Benchmark for CuAl2-type Zr2Ni

### Longitudinal speed of sound
| source | value | notes |
|---|---|---|
| revPBE+D3 | 4.66 km/s | calculated |
| DFT (LDA) | 4.73 km/s | calculated |
| PBE+D3 | 4.62 km/s | calculated |
| revPBE | 4.42 km/s | calculated |
| r2SCAN+D4 | 4.5 km/s | calculated |
| DFT (r2SCAN) | 4.49 km/s | calculated |
| optB86b-vdW | 4.6 km/s | calculated |
| BLYP | 4.29 km/s | calculated |
| RPBE | 4.39 km/s | calculated |
| DFT (PBE) | 4.49 km/s | calculated |
| rVV10 | 4.57 km/s | calculated |
| MS2 | 4.62 km/s | calculated |
| DFT (PBEsol) | 4.63 km/s | calculated |
| r2SCAN+rVV10 | 4.52 km/s | calculated |
| experiment | 4.3 km/s | tetragonal CuAl2-type, 300 K, ultrasonic sound velocity |

### C13
| source | value | notes |
|---|---|---|
| vdW-DF-cx | 94.8 GPa | calculated |
| LAK | 76.9 GPa | calculated |
| optB86b-vdW | 94.2 GPa | calculated |
| BLYP | 85.7 GPa | calculated |
| RPBE | 82.8 GPa | calculated |
| rev-vdW-DF2 | 93.4 GPa | calculated |
| MS2 | 88.5 GPa | calculated |
| DFT (PBE) | 88.2 GPa | calculated |
| PBE+D3 | 92.9 GPa | calculated |
| DFT (r2SCAN) | 89 GPa | calculated |
| DFT (LDA) | 103 GPa | calculated |
| optB88-vdW | 93.3 GPa | calculated |
| DFT (PBEsol) | 94.7 GPa | calculated |
| r2SCAN+D4 | 89.8 GPa | calculated |
| experiment | 85.7 GPa | single crystal, 293 K |

### C33
| source | value | notes |
|---|---|---|
| revPBE+D3 | 181 GPa | calculated |
| MS2 | 172 GPa | calculated |
| optB86b-vdW | 169 GPa | calculated |
| revPBE | 151 GPa | calculated |
| RPBE | 148 GPa | calculated |
| DFT (PBE) | 159 GPa | calculated |
| r2SCAN+rVV10 | 165 GPa | calculated |
| LAK | 150 GPa | calculated |
| vdW-DF-cx | 173 GPa | calculated |
| DFT (r2SCAN) | 160 GPa | calculated |
| revTPSS | 176 GPa | calculated |
| DFT (LDA) | 187 GPa | calculated |
| optB88-vdW | 160 GPa | calculated |
| DFT (PBEsol) | 175 GPa | calculated |
| experiment | 144.8 GPa | single crystal, 293 K |